Computed values

- rhombohedral KNbO3 (space group R3m): PBE average electronic part of the relative permittivity 5.457; vs measured: KNbO3 (Amm2): electronic permittivity 4.5 (single crystal, at 1060 nm, square of refractive index at 1.06 um)
- half-Heusler CdLiP (space group F4̄3m, no. 216): PBEsol (remark: doubtful) average electronic part of the relative permittivity 11.32, long-wavelength refractive index n∞ averaged over polarisation directions 3.365
- CdPbSSe (space group P6₃mc, no. 186), under uniaxial strain of -0.75% in the [0001] direction: PBE (remark: doubtful) average electronic part of the relative permittivity 8.340, long-wavelength refractive index n∞ averaged over polarisation directions 2.888
- BiCl₃ (space group Pm3̄m, no. 221), +2% (001) biaxial strain: PBEsol (remark: doubtful: the k-mesh, or the interpolation on it, may be too coarse) average electronic part of the relative permittivity 5.042, long-wavelength refractive index n∞ averaged over polarisation directions 2.245
- InAl5P6 (space group Pmm2): PBEsol (remark: doubtful) average electronic part of the relative permittivity 8.692, long-wavelength refractive index n∞ averaged over polarisation directions 2.948
- NaRb₅Se₃ (space group P6̄2m, no. 189): PBEsol (remark: doubtful) average electronic part of the relative permittivity 4.007, long-wavelength refractive index n∞ averaged over polarisation directions 2.002
- γ-CuI (space group F4̄3m, no. 216): PBEsol+D3(BJ) (remark: doubtful) average electronic part of the relative permittivity 6.847, long-wavelength refractive index n∞ averaged over polarisation directions 2.617; vs measured: electronic permittivity 4.84, refractive index 2.346 (at 589 nm, 298 K)
- Al5As2Sb3 (space group I-4m2): PBEsol (remark: doubtful) average electronic part of the relative permittivity 11.53
- CuY₂TlS₄ (space group Cmcm, no. 63): PBEsol (remark: doubtful) average electronic part of the relative permittivity 8.218
- Pb₂Cd₄S₅Te (space group P3m1, no. 156): PBE (remark: doubtful) average electronic part of the relative permittivity 7.301, long-wavelength refractive index n∞ averaged over polarisation directions 2.702
- wurtzite GaP, under uniaxial strain of +0.5% in the [112̄0] direction: PBEsol (remark: doubtful) average electronic part of the relative permittivity 10.38, long-wavelength refractive index n∞ averaged over polarisation directions 3.223; vs measured: unstrained GaP (F-43m): refractive index 3.45 (at 560 nm); unstrained GaP (zincblende, F-43m): electronic permittivity 9.11 (300 K, derived from refractive index data)
- TiO2 (space group Pnma): PBEsol average electronic part of the relative permittivity 4.349, long-wavelength refractive index n∞ averaged over polarisation directions 2.086; vs measured: TiO2 (phase not stated): refractive index 2.9 (at 488 nm, 298 K); TiO2 (rutile, P42/mnm): electronic permittivity 7.37 (weighted mean over directions)
- CsCl-type KI: PBEsol average electronic part of the relative permittivity 3.393, long-wavelength refractive index n∞ averaged over polarisation directions 1.842, refractive index difference ne − no 0.000; vs measured: KI (NaCl structure, Fm-3m): electronic permittivity 2.69 (square of refractive index); KI (cubic, Fm-3m): refractive index 1.667 (at 589 nm)
- corundum-type In₂O₃ (space group R3̄c, no. 167): PBEsol (remark: doubtful) average electronic part of the relative permittivity 5.154, long-wavelength refractive index n∞ averaged over polarisation directions 2.270; vs measured: In2O3 (Ia-3): electronic permittivity 3.95, refractive index 2.043 (single crystal, at 800 nm)
- Hf3N4 (space group Fd-3m): PBEsol (remark: doubtful) average electronic part of the relative permittivity 9.434, long-wavelength refractive index n∞ averaged over polarisation directions 3.071
- GaInS₂ (space group P6̄m2, no. 187), 1 GPa: PBE+D3(BJ) (remark: doubtful) average electronic part of the relative permittivity 7.070
- marcasite-type OsP₂, under uniaxial strain of -2% in the [100] direction: r2SCAN (remark: doubtful) average electronic part of the relative permittivity 16.34, long-wavelength refractive index n∞ averaged over polarisation directions 4.042
- RbO3Cl (space group R3m): PBE+D3(BJ) average electronic part of the relative permittivity 2.296, long-wavelength refractive index n∞ averaged over polarisation directions 1.515, refractive index difference ne − no -0.117; vs measured: refractive index 1.484 (powder, at 589 nm, along c, grain immersion in white light)
- PbGe2SiO8 (space group P2), on the lattice of SnGe2SiO8: PBE (remark: doubtful) average electronic part of the relative permittivity 5.087, long-wavelength refractive index n∞ averaged over polarisation directions 2.256
- K2NaGaAs2 (space group Ibam), -3% biaxial strain in the (001) plane, other dimensions held: PBEsol (remark: doubtful) average electronic part of the relative permittivity 7.605, long-wavelength refractive index n∞ averaged over polarisation directions 2.758
- rock-salt RbCl (space group Fm-3m): PBE average electronic part of the relative permittivity 2.282, long-wavelength refractive index n∞ averaged over polarisation directions 1.510, refractive index difference ne − no 0.000; vs measured: electronic permittivity 2.18 (298 K), refractive index 1.493 (cubic, at 589 nm, 298 K)
- wurtzite ZnO (space group P63mc): PBEsol (remark: doubtful) average electronic part of the relative permittivity 5.771; vs measured: electronic permittivity 3.75 (wurtzite)
- wurtzite CdS (space group P63mc), -1.6% uniaxial strain along [11-20]: PBEsol (remark: doubtful) average electronic part of the relative permittivity 6.290, long-wavelength refractive index n∞ averaged over polarisation directions 2.508; vs measured: unstrained CdS (P63mc): electronic permittivity 5.24, refractive index 2.5 (visible spectrum)
- O3-CoNaO₂ (space group R3̄m, no. 166): PBEsol (remark: doubtful) average electronic part of the relative permittivity 8.171, long-wavelength refractive index n∞ averaged over polarisation directions 2.858
- Ga₂AlIn₃P₆ (space group P31m, no. 157), +2% biaxial strain in (0001), no Poisson relaxation: PBEsol (remark: doubtful) average electronic part of the relative permittivity 10.57, long-wavelength refractive index n∞ averaged over polarisation directions 3.251
- InGaCdO4 (space group R3m), on the lattice of InGaZnO4: PBE (remark: doubtful) average electronic part of the relative permittivity 4.768, long-wavelength refractive index n∞ averaged over polarisation directions 2.184
- InGa2P3 (space group I-4m2), -1.2% uniaxial strain along [100]: PBEsol (remark: doubtful) average electronic part of the relative permittivity 10.95, long-wavelength refractive index n∞ averaged over polarisation directions 3.308
- α-Si₃N₄: r2SCAN average electronic part of the relative permittivity 4.049; vs measured: Si3N4 (amorphous): electronic permittivity 4.2
- TaKS₃ (space group R3c, no. 161): r2SCAN (remark: doubtful) average electronic part of the relative permittivity 9.060, long-wavelength refractive index n∞ averaged over polarisation directions 3.010
- InScN₂ (space group P4/nmm, no. 129): PBE (remark: doubtful) average electronic part of the relative permittivity 10.05, long-wavelength refractive index n∞ averaged over polarisation directions 3.170
- CdZnTe2 (space group P3m1): PBE (remark: doubtful) average electronic part of the relative permittivity 9.201
- AlSb, under uniaxial strain of -1% in the [111] direction: PBE (remark: doubtful) average electronic part of the relative permittivity 12.09; vs measured: unstrained AlSb (cubic, F-43m): electronic permittivity 10.24